Simulation summary

compound  symmetry  case  theory  remark  result  measured
GeNi2O4  Fd-3m  -  revTPSS  -  largest local spin magnetic moment μ_spin 1.585 μ_B  ordered moment 2.2 μB (spinel, for Ni, neutron diffraction)
trigonal In₂AlAs₂Sb  P3m1  -  DFT (PBEsol)  -  lowest optical-branch frequency at the BZ center (negative for an imaginary mode) 31.78 cm⁻¹  -
L11 PtCu  R3̄m  biaxially strained by +1% in the (0001) plane  SCAN  -  mean atomic volume 13.5 Å³/atom  -
Cs2PNO6  Pm  +1% biaxial strain in the (100) plane  PBE0@PBE  -  computed band gap Eg 5.84 eV  -
orthorhombic KLaTi₂O₆  Amm2  under 2 GPa pressure  DFT (r2SCAN)  doubtful  mean atomic volume 11.8 Å³/atom  -
trigonal ordered SnSe₁.₅Te₀.₅  P3̄m1  same cell size and shape as Pt₂Se₃Te  DFT (r2SCAN)  doubtful  D(E) averaged from about 0.4 eV below to about 0.4 eV above EF 0.263 states/eV per atom  -
tetragonal ordered PbS₀.₅Se₀.₅  P4mm  -  GW (G₀W₀@PBE)  -  computed band gap Eg 0.51 eV  PbS0.5Se0.5 (alloy, Fm-3m): band gap 0.33 eV (300 K)
WC-type TaC  P-6m2  -  SevenNet-0 (machine-learned potential)  -  G_Hill 108.4 GPa; polycrystalline Young's modulus (Hill) 287.9 GPa; relative energy E_rel (reference: P6̄2m structure) -30.78 meV per atom  TaC (Fm-3m): shear modulus 221 GPa, Young's modulus 540 GPa
rock-salt SiC  Fm-3m  -  DFT (PBE)  -  density ρ 3.960 g/cc; nearest-neighbor distance averaged over all atoms 2.033 Å; length of lattice vector a 4.067 Å; shortest Si nearest-neighbor distance 2.033 Å  SiC (phase not stated): density 3200 kg/m³ (filament)
orthorhombic GaAl₂AsSb₂  Imm2  under 6 GPa pressure  DFT (LDA)  without LO-TO splitting  top zone-centre optical mode 395 cm⁻¹  -
monoclinic ordered In₀.₂₅Ga₀.₅Al₀.₂₅P  Pm  uniaxially strained by +2% along [001]  DFT (LDA)  -  conduction-band effective mass 0.18 m₀  -
monoclinic Zn₄S₃O  Cm  biaxially strained by +1.2% in the (010) plane  DFT (PBEsol)  -  length of lattice vector a 13.62 Å; unit-cell edge length b 3.628 Å; c-axis length 6.366 Å; density ρ 4.455 g/cc; nearest-neighbor distance averaged over all atoms 2.160 Å; min. O–1NN distance 2.023 Å  -
Ba2LaTaO6  Fm-3m  -  PET-OMAD-S (machine-learned potential)  -  mean atomic volume 16.5 Å³/atom  -
cubic ordered Cd₀.₂₅Zn₀.₇₅Se  P4̄3m  -  HSE06@PBE  -  computed band gap Eg 2.02 eV  Cd0.25Zn0.75Se (alloy, F-43m): band gap 2.46 eV (film, 15 K, photoluminescence)
GaBAsSb  R3m  -  DFT (PBE)  -  ΔHf 0.06 eV atom⁻¹  -
cubic RuSi  P2₁3  same cell size and shape as FeSi  DFT (r2SCAN)  -  nearest-neighbor distance averaged over all atoms 2.280 Å; average of the 13 shortest interatomic distances from the Ru site 2.520 Å  -
monoclinic ordered Si₀.₅Sn₀.₅  Cm  biaxially strained by -0.75% in the (001) plane  DFT (r2SCAN)  -  maximum distance from Si to its first-shell neighbors 2.608 Å; strain along the (001) plane normal 0.497 %  -
half-Heusler TiCoSb  F-43m  +2.4% uniaxial strain along [110], other dimensions held  PBE0  -  computed smallest direct gap 3.117 eV  -
trigonal CoVOF₅  P3₁  -  DFT (r2SCAN)  -  magnetic moment 0.38 Bohr magnetons per atom  -
tetragonal ordered In₀.₅Al₀.₅P  P4̄m2  -  GW (G₀W₀@PBE)  -  computed band gap Eg 2.25 eV  In0.5Al0.5P (alloy, F-43m): smallest direct gap 2.61 eV (film, 6e+17 carriers per cm³, p-type cladding layer in laser structure, photoreflectance)
rhombohedral ordered CdSe₀.₅Te₀.₅  R3m  -  DFT (PBE)  -  mean atomic volume 33.0 Å³/atom  -
In2GaAlO6  P-6m2  -0.75% biaxial strain in the (0001) plane  DFT (PBE)  -  mean atomic volume 11.5 Å³/atom  -
trigonal Ti₂Pt₃Se₁₀  P3̄m1  biaxially strained by -1.2% in the (0001) plane  PBE+D3(BJ)  -  strain along the (0001) plane normal 1.471 %  -
cubic LiPdIn₂  Fm3̄m  -  DFT (r2SCAN)  -  mean atomic volume 17.6 Å³/atom  -